Simulation summary

According to r²SCAN, LaRu3SiGe in P63/mmc (remark: doubtful: it includes the strain energy of another functional's geometry) has an energy of formation of -0.6 eV per atom. At the PET-OMAD-S+D3(BJ) (machine-learned potential) level, the AgAlSSe (010) surface in Cc (12.5 Å film) shows a surface energy of 0.7 J/m². At the SevenNet-l3i5 (machine-learned potential) level, a neutral Cu vacancy in 2H-ScCuO2 in P63/mmc (32-atom cell, from the pure elements) shows a defect formation energy of 0.6 eV. According to PBE+D3(BJ), a sheet of 3R-ZrCl2 in R3m (3 layers) has an electron affinity of 3.1 eV. According to GGA-PBE, neutral interstitial boron in B6P in R-3m (28-atom cell, P-rich) has a defect formation energy of 5.3 eV. According to GGA-PBE, the (111) surface of NiSi2 in Fm-3m (18.9 Å film) has a surface energy of 1.0 J/m². According to GGA-PBEsol, the CeFeCoGe2 (100) surface in I-4m2 (6.0 Å film) (remark: doubtful) has a work function of 3.9 eV. At the GGA-PBEsol level, the Cu2Sb (001) surface in P4/nmm (18.4 Å film) (remark: doubtful: it includes the strain energy of another functional's geometry) shows a surface energy of 0.7 J/m². According to GGA-PBEsol, InGa2As3 in P21 has a lattice constant a of 4.093 Å, a lattice constant b of 6.751 Å and a lattice constant c of 10.90 Å. At the GGA-PBE level, a neutral N vacancy (site 1 of 4) in NbMoN2 in P3m1 (32-atom cell, from the pure elements) shows a defect formation energy of 1.6 eV. At the GGA-PBEsol level, the α-ZrSi (100) surface in Pnma (7.0 Å film) shows a density of states within about 0.2 eV of the Fermi level of 0.540 states/eV per atom. According to PBE+D3, the rutile-type SiO2 (110) surface (14.8 Å film) has an electron affinity of 3.9 eV. In the lab, SiO2 (amorphous) shows an electron affinity of 0.9 eV (300 K, approximate). At the GGA-PBE level, a neutral In vacancy in InN in F-43m (32-atom cell, N-rich) (remark: doubtful: it includes the strain energy of another functional's geometry) shows a defect formation energy of 6.1 eV. According to GGA-PBE, TiSiN2O in Cc has a density of 2.768 g/cm³, a mean distance to the nearest neighbour of 1.719 Å, a lattice constant a of 9.607 Å, a lattice constant b of 5.845 Å, a lattice constant c of 5.127 Å and a β of the conventional cell of 90.07 °. According to GGA-PBE, substitutional silicon on the gallium site in ordered GaAs0.75P0.25 in P-43m (1 in 16) has a calculated widest gap near the Fermi level of 0.407 eV and a calculated gap between filled and empty levels of 0.000 eV. Measurements on GaAs0.75P0.25 (alloy, F-43m) find a band gap of 1.72 eV (film, photoluminescence). According to GGA-PBEsol, indium on a lattice site in Si-II (2.08% In) (remark: doubtful) has a density of states within about 0.4 eV of the Fermi level of 0.379 states/eV per atom.